Lattice constant c, by material and method

### KAg2SbS4 (I-42m)
| source | value | notes |
|---|---|---|
| PBE0 | 8.989 Å | calculated |
| DFT-PBEsol | 8.803 Å | calculated |
| DFT-r2SCAN | 8.645 Å | calculated |
| lab | 8.438 Å | diffraction |

### alpha-Pa
| source | value | notes |
|---|---|---|
| DFT-PBEsol | 3.139 Å | calculated |
| DFT-r2SCAN | 3.167 Å | calculated |
| lab | 3.23 Å | tetragonal |
| lab | 3.235 Å | α, 298 K |

### lithium niobite (LiNbO2)
| source | value | notes |
|---|---|---|
| DFT-PBEsol | 10.39 Å | calculated |
| DFT-HSE06 | 10.41 Å | calculated |
| DFT-r2SCAN | 10.42 Å | calculated |
| lab | 10.459 Å | diffraction |
| lab | 10.447 Å | hexagonal, X-ray powder diffraction |

### NdBi2O4Cl (P4/mmm)
| source | value | notes |
|---|---|---|
| DFT-PBEsol | 8.838 Å | calculated |
| lab | 8.988 Å | diffraction |

### magnesite (MgCO3)
| source | value | notes |
|---|---|---|
| DFT (LDA) | 14.59 Å | calculated |
| DFT-PBEsol | 14.88 Å | calculated |
| DFT-HSE06 | 15.07 Å | calculated |
| lab | 15.017 Å | calcite structure, powder, 300 K, energy-dispersive XRD |
| lab | 15.016 Å | magnesite |
| lab | 14.991 Å | - |
| lab | 15.019 Å | - |

### Cu2HgI4 (P-42m)
| source | value | notes |
|---|---|---|
| DFT-r2SCAN | 6.327 Å | calculated |
| DFT-PBEsol | 6.25 Å | calculated |
| DFT-PBE | 6.453 Å | calculated |
| lab | 6.135 Å | diffraction |

### CdAs2 (I4122)
| source | value | notes |
|---|---|---|
| DFT-HSE06 | 4.705 Å | calculated |
| DFT-PBEsol | 4.672 Å | calculated |
| DFT-r2SCAN | 4.711 Å | calculated |
| lab | 4.678 Å | tetragonal, 300 K |

### CsCuCl3 (P63/mmc)
| source | value | notes |
|---|---|---|
| DFT-PBEsol | 5.869 Å | calculated |
| lab | 6.141 Å | α, single crystal, 430 K, X-ray diffraction |
| lab | 6.149 Å | α, single crystal, 470 K, X-ray diffraction |
| lab | 6.15 Å | α, hexagonal perovskite, 466 K |